DFT results

According to r2SCAN, the (001) surface of Mn2FeAu2 (I4/mmm) has a surface energy of 1.2 J/m2.
At the r2SCAN level, Cr3AsN (I4/mcm, #140) shows a V/N of 12 Å³ per atom. In the lab, it shows a volume of 11.59 Å³/atom (diffraction).
At the r2SCAN level, the (0001) surface of FeMn4Ge3 (P-31m, #162) shows an electron work function of 4.1 eV.
According to r2SCAN, Sn4Co7Hf4 (P-43m, #215) has a shear modulus of elasticity of 85 GPa and a modulus of elasticity in tension of 217 GPa.
At the r²SCAN+D3 level, Bi2Pt3Rh2Sb4 (P-3m1, #164) shows a V/N of 22 Å³ per atom.
At the r2SCAN level, the (001) surface of TiTa2 (P42/mnm) shows an electron work function of 3.8 eV.
According to r2SCAN, the (20-21) surface of hexagonal NiTe has an electron work function of 4.7 eV.
At the HSE06 level, NbNaS6 (Cc, #9) shows a calculated min. direct gap of 2.58 eV and a calculated fundamental gap including spin–orbit effects of 2.47 eV.
At the r²SCAN+rVV10 level, ZnCu2SiTe4 (I-4, #82) shows a V/N of 26 Å³ per atom.
According to the study of doping limits (r²SCAN+rVV10, against HSE06's band edges), InMgY3CaSe8 (Pmn21, #31) has a lowest Fermi level attainable by p-type doping, referenced to the VBM of 1.19 eV, an n-type pinning energy below the CBM of 1.01 eV and a minimum of the electron and hole doping limits of 1.01 eV.
At the r2SCAN level, AlNa3O3 (C2/m, #12) shows a shear modulus of elasticity of 26 GPa and a modulus of elasticity in tension of 69 GPa.
At the HSE06 level, VTaO2F6 (Amm2, #38) shows a calculated min. direct gap of 4.14 eV and a calculated fundamental gap including spin–orbit effects of 4.14 eV.
At the PBEsol level, Sc4Hf3O12 (P-1) shows an E_f of -3.6 eV atom⁻¹.
At the r²SCAN+U level, VMg3O4 (Pm-3m, #221) shows a calculated min. direct gap of 2.67 eV.
According to r²SCAN+rVV10, Th2CN (R-3m) has a magnetic moment per atom of 0.0 μ_B/atom.
At the r2SCAN level, NaPdSi (P4/nmm) shows a calculated bandgap of 0.0 eV.
According to r²SCAN+rVV10, Ir3LaB2 (P6/mmm, #191) has a magnetic moment per atom of 0.0 μ_B/atom.
At the r2SCAN level, the (112) surface of Sr2YTaO6 (P21/c) shows a surface energy of 1.3 J/m2.
According to r2SCAN, the (11-21) surface of Ta4PtZn2 (P6222) has a surface energy of 2.5 J/m2.
According to r2SCAN, La2PdGa (Amm2) has a K0 of 53 GPa.
At the r²SCAN+rVV10 level, Sc2Mg2O5 (R-3m, #166) shows a magnetic moment per atom of 0.0 μ_B/atom.
According to r²SCAN+U+rVV10, CuCaSrO2I2 (Cmcm, #63) has a sliding barrier ΔE_slide of 4.78 meV/Å² and a sliding barrier ΔE_slide (larger value if there are two inequivalent gaps) of 4.78 meV/Å².
At the HSE06 level, Zn4Ti3Ge3O16 (P1) shows a bulk modulus K at the HSE06 level of 170 GPa, a shear modulus calculated with the HSE06 hybrid functional of 79 GPa and an elastic modulus E at the HSE06 level of 204 GPa.
According to r2SCAN, the (0001) surface of NaTi3W2N6 (R-3m) has an electron work function of 2.3 eV.
At the r2SCAN level, the (001) surface of tetragonal WBaO4 shows a surface energy of 0.5 J/m2.
According to r2SCAN, MnFe3As8 (P2/m) has a density of 7.14 g/cm^3, an energy above the convex hull of competing phases of 7 meV per atom, a crystal binding energy relative to isolated atoms of 3.52 eV atom⁻¹ and a Fermi-level density of states of 0.20 per eV per atom.
At the HSE06 level, MgO2 (Pa-3, #205) shows a calculated bandgap of 6.3 eV. Experimentally, MgO2 (Pa-3) has an optical gap of 4.41 eV (nanostructure, UV-Vis absorption).
According to r2SCAN, Nb2Si3Te (P4mm) has a calculated bandgap of 0.0 eV.
According to a learned potential, on a structure that the potential relaxed and DFT didn't, NbHgMgTlO6 (R3, #146) has a volume after relaxation with a machine-learning interatomic potential instead of DFT of 11.98 Å³ per atom, an E_f (MLIP energy and geometry, not DFT-relaxed) of -1.896 eV atom⁻¹ and a machine-learned force field energy above the hull of competing phases (MLFF-optimised geometry, not optimised by DFT) of 64 meV per atom.
According to r2SCAN, Pd12AuSb3 (P4/mmm) has a shear modulus of elasticity of 53 GPa and a modulus of elasticity in tension of 143 GPa.
At the r²SCAN, with faces that a learned potential relaxed and DFT didn't level, LuAG (Al5Lu3O12) shows a nanoparticle formation energy ΔEf at a size of 5 nm, using slab models relaxed only with a machine-learned interatomic potential of -3.384 eV atom⁻¹.
At the r2SCAN level, ZnSeO3 (Pnma) shows a density of 5.57 g/cm^3, an energy above the convex hull of competing phases of 44 meV per atom and a crystal binding energy relative to isolated atoms of 3.65 eV atom⁻¹. When ZnSeO3 (α) is measured, the density is 3.94 g/cm³.